Calculated properties

Task: estimate the r2SCAN+rVV10 result for L12 PtAu3 in No. 221.
Answer: volume 16.6 Å³/atom

Q: What does r2SCAN+rVV10 give for LuAgTe2 in No. 10?
A: The volume is 30.3 Å³/atom.

Q: What does DFT-r2SCAN give for Pd6Si2P in P-62m?
A: The volume is 14.1 Å³/atom.

Task: estimate the DFT-r2SCAN result for CaBeSi in No. 194.
Answer: volume 19.0 Å³/atom

Task: estimate the HSE06+D3 result for Cu2ZnGeO4 in No. 13.
Answer: volume 10.8 Å³/atom

Task: estimate the DFT-r2SCAN result for YRu2 in No. 194.
Answer: volume 17.6 Å³/atom

Task: estimate the r2SCAN+D4 result for Y2MoTe3O12 in No. 62.
Answer: volume 14.0 Å³/atom
Measurements on it find a volume of 13.95 Å³/atom (298 K, diffraction).

Task: estimate the vdW-DF-cx result for ZnIn2O2Cl4 in C2/m.
Answer: volume 19.9 Å³/atom

Q: What does DFT-PBE give for RbRu2P2 in No. 139?
A: The volume is 21.9 Å³/atom.

Task: estimate the DFT-PBE result for CsY2Te3 in No. 194.
Answer: volume 36.4 Å³/atom

Q: What does DFT-r2SCAN give for olivine-type Na2ZnCl4?
A: The volume is 25.0 Å³/atom.

Task: estimate the DFT-r2SCAN result for SrAl2GeO6 in C2/c.
Answer: volume 11.5 Å³/atom

Task: estimate the DFT-r2SCAN result for CeSF in No. 129.
Answer: volume 18.5 Å³/atom
As measured, CeSF (P4/nmm) has a volume of 18.45 Å³/atom (diffraction).

Task: estimate the DFT-r2SCAN result for orthorhombic PbHfO3 in No. 55.
Answer: volume 14.1 Å³/atom
In the lab, it shows a volume of 14.10 Å³/atom (100 K, diffraction).

Task: estimate the DFT-r2SCAN result for RhPtGa3 in No. 156.
Answer: volume 15.8 Å³/atom

Q: What does r2SCAN+rVV10 give for NiAs-type NiPo?
A: The volume is 19.9 Å³/atom.

Q: What does DFT-r2SCAN give for Ti3Rh9Pt6H2 in No. 21?
A: The volume is 13.3 Å³/atom.

Q: What does DFT-r2SCAN give for RhIr6Al in No. 225?
A: The volume is 14.1 Å³/atom.

Task: estimate the DFT-r2SCAN result for FeSi-type PtAl (spin polarization neglected).
Answer: volume 14.5 Å³/atom

Q: What does r2SCAN+D4 give for AlSe in No. 160?
A: The volume is 25.1 Å³/atom.

Task: estimate the DFT-r2SCAN result for YSnGe in No. 63.
Answer: volume 23.9 Å³/atom

Task: estimate the DFT-r2SCAN result for Cu2Zn2S3 in No. 156.
Answer: volume 17.7 Å³/atom

Task: estimate the DFT-r2SCAN result for RbSnTeCl in No. 31.
Answer: volume 35.4 Å³/atom

Task: estimate the DFT-r2SCAN result for La3Ni4 in No. 71.
Answer: volume 21.2 Å³/atom